First-principles data

- NiIn2 in P4/mmm: r2SCAN meta-GGA theoretical band gap 0.00 eV
- beta-BaZn2As2 in I4/mmm: r²SCAN+rVV10 density 6.13 g/cm³, energy above competing phases 27 meV/atom, cohesive energy 3.16 eV/atom
- Ac2 As1 Mg1 Si1 in P4/nmm: r2SCAN meta-GGA volume 29.7 Å³ per atom
- β-tellurium(IV) oxide in Pbca: r²SCAN+D4 volume 15.4 Å³ per atom [experiment: volume 15.36 Å³/atom (diffraction)]
- Pt9Au3Cd4 in Pm: DFT (PBE) net magnetic moment 0.00 μB per atom
- Cu2 Hf1 Te4 Zn1 in I-42m: r²SCAN+D4 density 6.48 g/cm³
- Cu2 Ge1 Sc1 Si1 in P4/mmm: r2SCAN meta-GGA formation energy -0.47 eV per atom
- MoSi2-type FeAl2 in I4/mmm: r2SCAN meta-GGA volume 12.7 Å³ per atom
- Ag1 Ca2 Cl6 K1 in Pmc2_1, element: Ag, temperature: 600, vacancies: 0: PET-MAD, by classical dynamics (remark: an upper limit) log10 of Ag's tracer diffusion coefficient (or its upper limit) at 600 K in the perfect crystal, in dynamics under a universal potential -6.08 cm²/s, log10 of Ag's ionic conductivity (or its upper limit) at 600 K in the perfect crystal, in dynamics under a universal potential -1.91 S/cm
- thallium tin triiodide in Cmcm: r²SCAN+rVV10 density 5.93 g/cm³, energy above competing phases -5 meV/atom, cohesive energy 2.65 eV/atom
- orthorhombic dinickel germanide, C at an interstitial site (C_i): r2SCAN meta-GGA binding energy of one added C atom -2.81 eV, volume that one added C atom takes up 8.9 Å³, change of the cell's net moment with one C atom added 0.00 μB
- ThP2 in P21/m: r²SCAN+rVV10 energy above competing phases 34 meV/atom, states at Fermi level 0.19 per eV per atom
- Co1 O3 Rh1(10-14) surface in R-3, no spin: r2SCAN meta-GGA surface energy 2.18 J/m²
- ZnTe, doped with 10^18 cm⁻³ P, grown at 500 °C with anion share 0 and 10^−1 bar of hydrogen, annealed at 450 °C: VASP (PBEsol) (remark: an upper limit) log10 of the compensating charge per cm³ 12
- BaMg2Sb2 in Pnma: r2SCAN meta-GGA volume 31.8 Å³ per atom [experiment: BaMg2Sb2 (P-3m1): volume 31.92 Å³/atom (diffraction)]
- Al7 As8 Cu1(211) surface in F-43m: r2SCAN meta-GGA surface energy 0.90 J/m²